DFT results

Within BEEF-vdW, on RPBE's structures, the (111) surface of CoGa2 [P4/mmm] (slab: large) is found to have an adsorption energy ΔE_H calculated with the BEEF-vdW functional of -0.12 eV, an adsorption energy ΔE_S calculated with the BEEF-vdW functional of -1.30 eV and a hydrogen adsorption energy minus sulfur adsorption energy with the BEEF-vdW functional of 1.17 eV. MgCuGaSn3As6 [P3m1] was studied in r2SCAN+rVV10, where its net spin moment equals 0.00 Bohr magnetons per atom. Ga2S3 (gallium sesquisulfide) [Cmc21] was studied in r2SCAN+rVV10, where its V/N equals 26.1 Å^3/atom. Measurements on Ga2S3 (Cc) find a volume of 21.34 Å³/atom (294 K, diffraction). BaCuAu [P63/mmc] was studied in r2SCAN+rVV10, where its net spin moment equals 0.00 Bohr magnetons per atom. Within r2SCAN meta-GGA, Hf24Os30Ga11 [I4/m] is found to have a V/N of 16.3 Å^3/atom. Within r2SCAN meta-GGA, Y2RhCuAs2 [Pmmn] is found to have a V/N of 19.3 Å^3/atom. Within r2SCAN meta-GGA, a (001) slab of ThRu2Si2 [I4/mmm] is found to have an adsorption energy of intact H2 (r²SCAN) of -0.11 eV. A (010) slab of Au5Bi2Sb4 [C2/c] was studied in r2SCAN+D4, where its WF equals 4.60 eV. Within DFT (PBEsol), Zr3Tl2C2 [P63/mmc] is found to have a bulk modulus K of 120 GPa. LaTiN2 [P4/nmm] was studied in r2SCAN meta-GGA, where its crystal density equals 6.21 g/cm3, its cohesive energy equals 6.23 eV/atom and its electronic DOS g(E_F) equals 0.331 per eV per atom. Within r2SCAN meta-GGA, Fe2CoPd3 [P4/mmm] is found to have a bulk modulus K of 176 GPa. Within r2SCAN meta-GGA, Ce3O [P4/nmm] is found to have a formation enthalpy of -1.47 eV/atom. BaRuO4 [P21/c] was studied in r2SCAN meta-GGA, where its average surface energy of the equilibrium crystal shape equals 0.35 J m⁻², its proportion of the equilibrium particle surface occupied by the dominant facet type equals 37 %, its flatness of the equilibrium crystal shape equals 1.02, its elongation of the Wulff shape equals 1.32, its sphericity of the Wulff shape equals 0.87 and its ΔE_f (5 nm particle) equals -1.759 eV/atom. Within r2SCAN meta-GGA, YNi3Cu2 [P6/mmm] is found to have a modulus of rigidity of 68 GPa and a tensile modulus of 176 GPa. Within HSE06 hybrid DFT, NaLaTa2O7 [Imma] is found to have a calculated band gap of 3.29 eV. Within r2SCAN meta-GGA, Ta6Au7C4 [R-3m] is found to have a formation enthalpy of -0.41 eV/atom. lead-tin yellow type I (Pb2SnO4) [P42/mbc] was studied in HSE06 hybrid DFT, where its calculated band gap equals 3.26 eV. PdCu3Zn2 [C2/m] was studied in r2SCAN meta-GGA, where its crystal density equals 9.33 g/cm3, its formation energy with respect to competing phases equals 45 meV/atom, its cohesive energy equals 3.33 eV/atom and its electronic DOS g(E_F) equals 0.30 per eV per atom. Within r2SCAN+rVV10, Ca5In2Sb6 [Pbam] is found to have a modulus of rigidity of 24 GPa and a tensile modulus of 61 GPa. Experimentally, Ca5In2Sb6 (Pbam) has a shear modulus of 21.9 GPa (speed of sound). Mo7Se20 [P3] was studied in r2SCAN+rVV10, where its net spin moment equals 0.00 Bohr magnetons per atom. Within RPBE, a (111) slab of Ni20Zn2GaB6 [Fm-3m] is found to have a RPBE-calculated hydrogen adsorption energy ΔE_H* of -0.51 eV, a RPBE adsorption energy of OH of -0.31 eV and an E_ads(H) − E_ads(OH) (RPBE) of -0.19 eV. Within r2SCAN meta-GGA, Co5Ge [C2/m] is found to have a maximum local magnetic moment of 1.91 μB, a magnetization of 1.46 T, an absolute spin polarisation at the Fermi level of 56 % and a FM stabilisation energy against the most favourable competing order of 30 meV per magnetic atom. Within the study of a defect (r2SCAN, against HSE06's band edges, with one trapped carrier's self-interaction removed), Na on the Sr site (Na_Sr) in double perovskite strontium aluminum niobate is found to have a formation energy of the defect with the Fermi level at mid-gap, under growth conditions that favour it of -0.09 eV. KTl3Zn2B4O10 [P-1] was studied in r2SCAN meta-GGA, where its formation enthalpy equals -1.97 eV/atom. Within r2SCAN+U, Ba4AgMo5O20 [P-1] is found to have a bulk modulus K of 48 GPa. Within DFT (PBEsol), CeSmN2 [R-3m] is found to have a V/N of 15.6 Å^3/atom. The (010) surface of Fe5Co4Ge [Cmmm] was studied in r2SCAN meta-GGA, where its surface energy σ equals 2.37 J m⁻². Within r2SCAN meta-GGA, H at an interstitial site (H_i) in Zr3Ir3SiB2 [P-62m] is found to have a binding energy of a single interstitial H atom of -0.14 eV, a change in cell volume induced by one extra hydrogen atom of 2.0 Å³ and a change in total cell magnetisation on addition of one hydrogen atom of 0.00 μB. Within r2SCAN+rVV10, Sr3SiO5 (tristrontium silicate) [P4/ncc] is found to have a V/N of 14.2 Å^3/atom. In experiments on it, the volume is 14.32 Å³/atom (diffraction). CaNb3C4 [R-3m] was studied in r2SCAN meta-GGA, where its V/N equals 12.2 Å^3/atom. Ra3Ga3NbSi2O14 [P321] was studied in HSE06 hybrid DFT, where its calculated band gap equals 5.06 eV. Ag3BiCu3O8 [C2/m] was studied in r2SCAN meta-GGA, where its crystal density equals 6.27 g/cm3, its formation energy with respect to competing phases equals 90 meV/atom, its cohesive energy equals 3.56 eV/atom and its electronic DOS g(E_F) equals 0.42 per eV per atom.